Task: estimate the r2SCAN+rVV10 result for ordered CsI₀.₂₅Cl₀.₇₅ (#123).
Answer: calculated bandgap energy 4.2 eV

Task: estimate the GW (G0W0@HSE06) result for Ba2ZnH6 (C2) (start: HSE06).
Answer: calculated bandgap energy 4.7 eV

Q: What does PBE give for NbON (Pmmn)?
A: The calculated bandgap energy is 1.1 eV.
In experiments on NbON (P21/c), the band gap is 2.1 eV (film).

Q: What does r2SCAN+rVV10 give for Eu₂InAlS₅ (#8)?
A: The calculated bandgap energy is 0.0 eV.

Task: estimate the HSE06 result for Ba3WO6 (Fm-3m).
Answer: calculated bandgap energy 4.1 eV

Task: estimate the HSE06 result for HBrO₃ (#9).
Answer: calculated bandgap energy 4.9 eV

Task: estimate the r2SCAN+rVV10 result for Na₂CrTe₂ (#12).
Answer: calculated bandgap energy 0.1 eV

Q: What does HSE06 give for rutile germania?
A: The calculated bandgap energy is 3.7 eV.
In the lab, it shows an optical gap of 5.35 eV (rutile, direct-allowed transition).

Task: estimate the HSE06 result for cubic potassium manganese fluoride.
Answer: calculated bandgap energy 5.1 eV

Q: What does HSE06 give for RbK2Cu3P2 (R-3m)?
A: The calculated bandgap energy is 2.1 eV.

Q: What does optB86b-vdW give for Si2HBr (P3m1)?
A: The calculated bandgap energy is 1.8 eV.

Q: What does r2SCAN+rVV10 give for wurtzite magnesium telluride?
A: The calculated bandgap energy is 3.2 eV.
Measurements on it find a band gap of 3.49 eV (β, wurtzite, direct).

Task: estimate the PBE0 result for SrHfO3 (R-3).
Answer: calculated bandgap energy 6.9 eV
In experiments on SrHfO3 (cubic perovskite, Pm-3m), the band gap is 6.1 eV.

Q: What does DD-r2SCANH give for calcium chloride (CaCl₂) (#225)?
A: The calculated bandgap energy is 8.0 eV.
Measurements on CaCl2 (Pnnm) find a band gap of 10.5 eV (single crystal, XPS and quantum yield).

Q: What does r2SCAN give for SrLaMgRuO₆ (#11)?
A: The calculated bandgap energy is 1.2 eV.

Task: estimate the r2SCAN result for Co2FeO4 (Imma).
Answer: calculated bandgap energy 0.3 eV

Task: estimate the HSE06 result for Sm₂SnS₅ (#55) (remark: 4f levels left out).
Answer: calculated bandgap energy 0.8 eV

Q: What does r2SCAN give for Li₂Ni₃Cu₃ (#155)?
A: The calculated bandgap energy is 0.0 eV.

Q: What does HSE06 give for potassium tetraselenoantimonate (K₃SbSe₄) (#161)?
A: The calculated bandgap energy is 2.5 eV.

Q: What does r2SCAN give for cubic perovskite SrTcO₃?
A: The calculated bandgap energy is 1.5 eV.

Q: What does r2SCAN give for Li₄Si₃O₈ (#82)?
A: The calculated bandgap energy is 5.8 eV.

Q: What does PBE give for double perovskite Ba2YSbO6 (Fm-3m)?
A: The calculated bandgap energy is 3.6 eV.

Task: estimate the HSE06 result for BaHfN₂ (#129).
Answer: calculated bandgap energy 2.3 eV
As measured, BaHfN2 (P4/nmm) has a band gap of 2.17 eV (polycrystal, optical absorption edge).

Q: What does r2SCAN+rVV10 give for magnesium indium selenide (MgIn₂Se₄) (#12)?
A: The calculated bandgap energy is 1.3 eV.

Q: What does r2SCAN+U give for Tl₂NiCrCl₆ (#123)?
A: The calculated bandgap energy is 0.0 eV.

Q: What does vdW-DF3-opt2 give for CdI2-type magnesium bromide?
A: The calculated bandgap energy is 4.1 eV.
When it is measured, the band gap is 8.2 eV.

Task: estimate the r2SCAN+rVV10 result for claudetite (As2O3) (P21/c).
Answer: calculated bandgap energy 4.2 eV
Experimentally, it has a band gap of 4.0 eV (monoclinic).

Q: What does HSE06 give for Mo₃Si₂O₁₃ (#1)?
A: The calculated bandgap energy is 3.0 eV.

Task: estimate the HSE06 result for BaZrWO₆ (#182).
Answer: calculated bandgap energy 4.9 eV

Q: What does HSE06 give for CeCd₂F₈ (#121)?
A: The calculated bandgap energy is 4.3 eV.

Task: estimate the r2SCANh result for ordered LiBr₀.₇₅Cl₀.₂₅ (#121).
Answer: calculated bandgap energy 6.4 eV

Task: estimate the HSEsol result for BaGa2SnS6 (P1).
Answer: calculated bandgap energy 3.3 eV